Calculated properties

According to DFT-PBEsol, barium strontium antimonide (BaSrSb6) in #123 has a mean atomic volume of 28.8 Å3/atom.
According to PET-OMAD-S (machine-learned potential), BaNCSCl in #11 has a mean atomic volume of 22.6 Å3/atom. When it is measured, the volume is 23.32 Å³/atom (diffraction).
According to MACE-MPA-0 (machine-learned potential), potassium tellurite in #147 has a mean atomic volume of 21.1 Å3/atom. When K2TeO3 (P-3) is measured, the volume is 20.11 Å³/atom (diffraction).
According to Stillinger-Weber (force field), Zn2CdSSe2 in #1 has a mean atomic volume of 23.4 Å3/atom.
At the PET-OMat-S (machine-learned potential) level, cobalt nickel silicide (CoNi2Si6) in #164 shows a mean atomic volume of 13.1 Å3/atom.
At the PBE+D3(BJ) level, BiSbSeTe2 in #160 shows a mean atomic volume of 30.6 Å3/atom.
At the DFT (LDA) level, zirconium nickel silicide (ZrNiSi2) in #31 shows a mean atomic volume of 13.7 Å3/atom.
At the PET-MAD-S 1.6 (machine-learned potential) level, tungsten molybdenum sulfide (W2MoS9) in #65 shows a mean atomic volume of 27.3 Å3/atom.
At the rev-vdW-DF2 level, Bi2Te3 in R-3m shows a mean atomic volume of 34.7 Å3/atom. When it is measured, the volume is 33.87 Å³/atom (diffraction).
At the DFT-r2SCAN level, NbWAl6 in P4/mmm shows a mean atomic volume of 15.3 Å3/atom.
At the PBE+U level, tetragonal PbTiO3 in P4mm shows a mean atomic volume of 12.9 Å3/atom. Experiment gives it a volume of 12.62 Å³/atom (298 K, diffraction).
At the PBE+D3(BJ) level, LiInBr2I2 in #10 shows a mean atomic volume of 30.8 Å3/atom.
According to DFT-r2SCAN, Al3InAsSb3 in #160 has a mean atomic volume of 29.0 Å3/atom.
According to GFN1-xTB (tight binding), Ag4Br3Cl in #221 has a mean atomic volume of 24.4 Å3/atom.
At the MACE-MPA-0 (machine-learned potential) level, BiSbSTe2 in #8 shows a mean atomic volume of 33.9 Å3/atom.
According to DFT-PBEsol, V2CSi in #166 has a mean atomic volume of 11.3 Å3/atom.
At the DFT-PBE level, Zn5CdS6 in P31m shows a mean atomic volume of 21.1 Å3/atom.
At the DFT-PBEsol level, zinc-blende cadmium sulfide shows a mean atomic volume of 24.8 Å3/atom. Experiment gives it a volume of 24.81 Å³/atom (diffraction).
At the MACE-MPA-0 (machine-learned potential) level, SnGeSi2O8 in #71 shows a mean atomic volume of 9.6 Å3/atom.
According to DFT-PBE, wulfenite (lead molybdate) has a mean atomic volume of 15.7 Å3/atom. When it is measured, the volume is 14.88 Å³/atom (diffraction).
At the DFT-PBEsol level, CuAu-ordered Ga2SbAs in #115 shows a mean atomic volume of 25.8 Å3/atom.
At the DFT (LDA) level, orthorhombic dimolybdenum carbide shows a mean atomic volume of 12.0 Å3/atom.
At the AM05 level, Ge3Si5 in #8 shows a mean atomic volume of 21.3 Å3/atom.
At the PBEsol+D3(BJ) level, Sn2S3Te in P21/m shows a mean atomic volume of 23.1 Å3/atom.
According to rev-vdW-DF2, GeSb2Se2Te2 in #160 has a mean atomic volume of 28.3 Å3/atom.
At the MACE-MPA-0 (machine-learned potential) level, Nb in Im-3m shows a mean atomic volume of 18.2 Å3/atom. In experiments on it, the volume is 17.98 Å³/atom (diffraction).
According to r2SCAN+rVV10, In2GaAlO6 in R3 has a mean atomic volume of 10.5 Å3/atom.
At the PW91 level, Ti4SiPd in #187 shows a mean atomic volume of 15.9 Å3/atom.
At the PET-OMat-S (machine-learned potential) level, intermetallic Hf3Zn2CoGa3 in #174 shows a mean atomic volume of 16.6 Å3/atom.
According to SevenNet-0 (machine-learned potential), gallium scandium indium nitride (Ga2ScInN4) in #47 has a mean atomic volume of 11.2 Å3/atom.
According to PET-OMAD-S (machine-learned potential), Mg2SnSiN4 in #82 has a mean atomic volume of 12.2 Å3/atom.
At the DFT-PBEsol level, sodium magnesium antimonide (NaMgSb) in #36 shows a mean atomic volume of 31.7 Å3/atom. In the lab, NaMgSb (P4/nmm) shows a volume of 27.57 Å³/atom (diffraction).